We ran GGA-PBEsol on CaMn4O8 (space group R-3m) (+0.5% biaxial strain in the (0001) plane) and found that its lattice strain Δd/d0 of the (0001) planes is -0.348 %.
We ran r2SCAN meta-GGA on PbSi5N8 (space group R-3m, No. 166) (remark: without LO-TO splitting) and found that its ω_max(Γ) is 902 1/cm.
When GaAlSb2 (space group P3m1, No. 156) is calculated with GGA-PBEsol, the volume is 29.0 Å^3/atom.
When Pb4HgSnS6 (space group P-3m1) is calculated with GGA-PBE, the volume is 25.8 Å^3/atom.
We ran GGA-PBEsol on Cu2Cd (space group P63/mmc) (+2% uniaxial strain along [11-20], other dimensions held) and found that its DOS within ~0.4 eV of EF is 0.356 states/eV per atom, its strain energy is 2.740 meV/atom and its σ (uniaxial, tension positive) is 3.224 GPa.
When a two-dimensional crystal of CdSiS3 is calculated with HSE06 hybrid DFT (remark: doubtful: this k-mesh is coarse for a metal), the work function is 4.85 eV.
When CdHgSeTe (space group P3m1, No. 156) is calculated with PET-OMat-S (machine-learned potential) (remark: without LO-TO splitting), the ω_max(Γ) is 161 1/cm.
When TaWN2 (space group P3m1) (-0.8% biaxial strain in the (0001) plane) is calculated with GGA-PBE, the volume is 12.5 Å^3/atom.
When cubic boron nitride (ε_biax = -2.4% in the (001) plane) is calculated with GGA-PBE (remark: without LO-TO splitting), the ω_max(Γ) is 1081 1/cm. In the lab, unstrained BN (zinc blende (cubic), F-43m) shows a highest zone-centre phonon of 1056 cm⁻¹ (Raman scattering).
We ran PET-OMat-S (machine-learned potential) on Fe3PtNi2 (space group C2/m, No. 12) (ε_biax = +2% in the (001) plane) and found that its strain energy is 7.874 meV/atom and its average in-plane normal stress (+ tensile, − compressive) is 5.064 GPa.
When Al4Se3S (space group P3m1, No. 156) is calculated with PBE+D3, the volume is 24.4 Å^3/atom.
We ran GGA-PBEsol on ScNb3 (space group P2/m, No. 10) and found that its DOS within ~0.2 eV of EF is 1.327 states/eV per atom.
We ran HSE06@PBE on PbMgSeTe (space group R3m, No. 160) and found that its calculated lowest direct bandgap is 1.377 eV.
When In6CrSn2O9 (space group Fm-3m, No. 225) is calculated with PBE+U, the largest on-site spin moment is 3.960 μB.
We ran GGA-PBEsol on berthierite (FeSb2S4) (under biaxial strain of +2.4% in the (001) plane, other dimensions fixed) and found that its strain energy is 10.53 meV/atom and its average in-plane normal stress (+ tensile, − compressive) is 3.575 GPa.
When Mg2HgZnS4 (space group Cm, No. 8) is calculated with r²SCAN+rVV10, the CBM effective mass is 0.41 m_0.
When In4PAs2Sb (space group Pm) is calculated with GGA-PBE (remark: doubtful), the GH is 24.33 GPa, the Hill-averaged Young's modulus is 62.24 GPa, the νH is 0.279, the Vickers hardness HV from an empirical formula is 3.674 GPa, the polycrystalline longitudinal sound velocity is 3.907 km s⁻¹ and the speed of sound (shear waves, polycrystal) is 2.163 km s⁻¹.
When Sn3GeSi (space group R3m, No. 160) is calculated with vdW-DF-cx, the volume is 30.0 Å^3/atom.
We ran PBE+U on Cs2Na2VO4 (space group C2/m, No. 12) and found that its magnetic moment per atom is 0.11 Bohr magnetons per atom.
We ran rev-vdW-DF2 on WMoTe4 (space group Cm) (+1.6% uniaxial strain along [010]) and found that its longest W–neighbour distance in the first coordination sphere is 2.745 angstrom and its mean ε_trans is -0.415 %.
When Pb3SnTi2O9 (space group Pmm2) is calculated with GGA-PBEsol, the mass density is 8.370 g/cm³, the nearest-neighbor distance averaged over all atoms is 2.029 angstrom, the a-axis lattice constant is 3.957 angstrom, the unit-cell parameter b is 11.79 angstrom, the length of lattice vector c is 4.167 angstrom and the average of the 6 shortest interatomic distances from the Sn site is 2.051 angstrom.
We ran PW91 on Cs2AgGaCl6 (space group P-3m1, No. 164) (uniaxial strain ∥ [0001]: +0.8%) and found that its CBM effective mass is 0.76 m_0.
We ran PBE+D3 on Ba3Pb2 (space group P43212, No. 96) and found that its calculated lowest direct bandgap is 0.559 eV.
When Ga2AlAs3 (space group Imm2, No. 44) (ε_biax = -2% in the (001) plane) is calculated with PBE0@PBE, the calculated lowest direct bandgap is 2.442 eV.